Within PET-OMAD-S (machine-learned potential), SnPdAg₂ (P3m1, #156) is found to have a volume of 18.0 Å³ per atom.

Within MACE-MPA-0 (machine-learned potential), Ge₂BiSbTeSe₄ (Cm, #8) is found to have a volume of 29.7 Å³ per atom.

Within PET-MAD-S 1.6 (machine-learned potential), Pd₂SrAs₂ (I4/mmm, #139) is found to have a volume of 19.9 Å³ per atom.

Within PET-OMat-S (machine-learned potential), Hg₂ZnK₃Sb₃ (R32, #155) is found to have a volume of 35.4 Å³ per atom.

Experimentally, LiAu3 (Pm-3m) has a volume of 15.68 Å³/atom (diffraction). Within PET-OMAD-S (machine-learned potential), Cu3Au-type LiAu₃ is found to have a volume of 15.8 Å³ per atom.

PbGeSi₄N₈ (Pm, #6) was studied in GFN1-xTB (tight binding), where its volume equals 12.2 Å³ per atom.

Ni3Al4 (C2/m) was studied in PBEsol, where its volume equals 14.0 Å³ per atom.

Experimentally, GaAs (F-43m) has a volume of 22.59 Å³/atom (diffraction). GaAs (Cmc2₁, #36) was studied in PBEsol+D3, where its volume equals 22.8 Å³ per atom.

Within PET-OMat-S (machine-learned potential), MoW₂Ge₂Si₄ (C2/m, #12) is found to have a volume of 14.2 Å³ per atom.

In experiments on Hf (P63/mmc), the volume is 22.38 Å³/atom (diffraction). Within PBEsol, Hf (Fm-3m) is found to have a volume of 21.7 Å³ per atom.

Within MACE-MPA-0 (machine-learned potential), Ge₃SiO₈ (P2/m, #10) is found to have a volume of 9.3 Å³ per atom.

GaAl₃Te₂SeS (P3m1, #156) was studied in PBE+D3(BJ), where its volume equals 26.5 Å³ per atom.

Ga₂NP (P3m1, #156) was studied in PBE, where its volume equals 16.1 Å³ per atom.

Within PBEsol, ScAlB2N4 (P3m1) is found to have a volume of 9.0 Å³ per atom.

NbZrN₂ (P6̄m2, #187) was studied in PBE, where its volume equals 11.4 Å³ per atom.

Measurements on BiSI (Pnma) find a volume of 29.62 Å³/atom (diffraction). Within SevenNet-0+D3(BJ) (machine-learned potential), demicheleite-(I) (BiSI) is found to have a volume of 29.9 Å³ per atom.

Within PBE, Cr₂W₂PN₃ (P3m1, #156) is found to have a volume of 10.2 Å³ per atom.

CdZn₂MgO₄ (Pm, #6) was studied in r2SCAN, where its volume equals 13.5 Å³ per atom.

Experiment gives PbCsBr3 (Pm-3m) a volume of 40.45 Å³/atom (diffraction). Within PBEsol, cubic PbCsBr₃ (Pm3̄m, #221) is found to have a volume of 40.4 Å³ per atom.

Within SevenNet-0+D3(BJ) (machine-learned potential), Sc3Al2N5 (C2/m) is found to have a volume of 10.2 Å³ per atom.

SnCuAg (I4/mmm, #139) was studied in PBEsol, where its volume equals 17.5 Å³ per atom.

ZnTiTe₄ (P2/m, #10) was studied in PET-OMAD-S (machine-learned potential), where its volume equals 26.8 Å³ per atom.

Within LDA, ZrHf₃N₄ (Imm2, #44) is found to have a volume of 11.2 Å³ per atom.

YGaAlN3 (Imm2) was studied in PBEsol, where its volume equals 10.9 Å³ per atom.